Computed values

* monoclinic YZnIn (space group C2/m, monoclinic): PET-MAD-S 1.6 (machine-learned potential) formation energy -0.59 eV per atom
* ζ′-Au5Sn, (11-20) plane strained biaxially by -3%: r2SCAN meta-GGA lattice constant a 5.092 Å, lattice constant c 14.10 Å, density 16.70 g/cm³, mean distance to the nearest neighbour 2.869 Å, shortest distance from Sn to its first shell of neighbours 2.876 Å, longest distance from Sn to its first shell of neighbours 3.138 Å [expt.: unstrained Au5Sn (ζ', hcp, R32): density 17.08 g/cm³; unstrained Au5Sn (R32): a = 5.092, c = 14.333 Å (diffraction)]
* orthorhombic Sr2Ni3Ag4 (space group Fmmm, orthorhombic): MACE-MPA-0 (machine-learned potential) lowest optical phonon at the zone centre (negative if imaginary) 34.12 cm⁻¹
* cubic MgRhNiIn (space group F-43m, cubic): DFT (PBEsol) lowest optical phonon at the zone centre (negative if imaginary) 147.0 cm⁻¹
* Si2H2Cl4 (space group P21/c): HISS calculated smallest direct gap 6.441 eV
* tetragonal TaGeBi (space group P4/nmm, tetragonal): PET-OMat-S (machine-learned potential) shear modulus (Hill average) 62.95 GPa, Young's modulus (Hill average) 159.0 GPa, elastic constant C11 161.9 GPa, elastic constant C12 97.90 GPa, elastic constant C13 74.65 GPa, elastic constant C33 188.0 GPa
* Ti5Fe4Ni (space group P4/mmm): r2SCAN meta-GGA volume 12.8 Å³ per atom
* trigonal CoMn (space group P3m1, trigonal), (10-10) plane strained biaxially by -2.4%: DFT (PBEsol) volume 9.9 Å³ per atom
* 36H-carborundum (space group P3m1, trigonal), (0001) plane strained biaxially by -1.5%: DFT (PBEsol) calculated band gap 1.65 eV [expt.: unstrained SiC (α, P63mc): band gap 2.9 eV (indirect, approximate)]
* monoclinic PdPt2BiTe (space group P21/m, monoclinic): PET-OMat-S (machine-learned potential) (remark: doubtful: it relaxed to a cell whose proportions differ from the given one's by over 8%) formation energy -0.18 eV per atom
* PdSn3P4 (space group I-42m): SG4 volume 23.6 Å³ per atom
* triclinic Sc2Si4O11 (space group P-1, triclinic), at p = 3 GPa: GW (G0W0@HSE06) calculated smallest direct gap 7.703 eV
* Ir2Ni4In2C (space group P4/mmm): HSE06 hybrid DFT calculated band gap 0.00 eV
* Ta7Ru (space group I4/mmm): vdW-DF-cx density of states within about 0.2 eV of the Fermi level 0.845 states/eV per atom
* tetragonal WMo2Ni2 (space group I4mm, tetragonal), -2.4% uniaxial deformation along [001], cell otherwise fixed: TASK density of states within about 0.2 eV of the Fermi level 0.290 states/eV per atom
* MoPdSi (space group Pnma): DFT (PBEsol) lowest optical phonon at the zone centre (negative if imaginary) 92.97 cm⁻¹
* trigonal Ba3SrZn3F14 (space group P31m, trigonal): PBEsol+D3 (remark: doubtful: it includes the strain energy of another functional's geometry) formation energy -3.54 eV per atom
* Pb8S3Se4Te (space group P4/mmm): SCAN volume 28.7 Å³ per atom
* Cd3Hg2ZnTe6 (space group Cm), +1.5% biaxial strain in the (001) plane: DFT (PBEsol) energy relative to the unstrained cell 3.061 meV/atom, mean in-plane stress, positive in tension 1.036 GPa
* monoclinic Mg3Al2P4 (space group C2/c, monoclinic): AM05 mean electron effective mass 0.32 electron masses
* Sr2MgCl6 (space group C2/m): MS-PBEl formation energy -2.24 eV per atom
* tetragonal TiMo2SiN2 (space group P4mm, tetragonal): PET-OMat-S (machine-learned potential) volume 12.2 Å³ per atom
* BaCa3O12 (space group C2): SevenNet-l3i5 (machine-learned potential) bulk modulus 62 GPa
* tetragonal PtAgCu6 (space group P4/mmm, tetragonal): r2SCAN meta-GGA formation energy -0.04 eV per atom
* orthorhombic Ca8Zn6CdGa (space group Cmmm, orthorhombic): PET-OMat-S (machine-learned potential) bulk modulus 32 GPa
* monoclinic Cd2HgBeTe4 (space group Cm, monoclinic): PET-OMat-S (machine-learned potential) (remark: without LO-TO splitting) highest zone-center phonon frequency 423 cm⁻¹
* cubic TiIr2Ga (space group Fm-3m, cubic): r2SCAN meta-GGA density of states within about 0.2 eV of the Fermi level 1.221 states/eV per atom, mean Fermi velocity 1.885 10⁵ m/s
* monoclinic MnRuSi (space group Cm, monoclinic): r2SCAN meta-GGA (remark: doubtful) formation energy -0.46 eV per atom
* rhombohedral Zn2CrAl3O8 (space group R-3m, rhombohedral): PBEsol+DMFT largest lasting moment of a d shell in the paramagnet 2.948 μB, largest instantaneous moment of a d shell 3.080 μB
* tetragonal In2NP (space group P4/nmm, tetragonal), at p = 2 GPa: r2SCAN meta-GGA lattice constant a 4.170 Å, lattice constant c 8.118 Å, density 6.461 g/cm³, mean distance to the nearest neighbour 2.282 Å, mean distance from the In site to its first shell of neighbours 2.206 Å
* tetragonal NiAg6 (space group I4/mmm, tetragonal): DFT (PBEsol) elastic Debye temperature 256.7 K
* trigonal Pd2TeSe6 (space group P-31m, trigonal): optB88-vdW lowest optical phonon at the zone centre (negative if imaginary) 58.66 cm⁻¹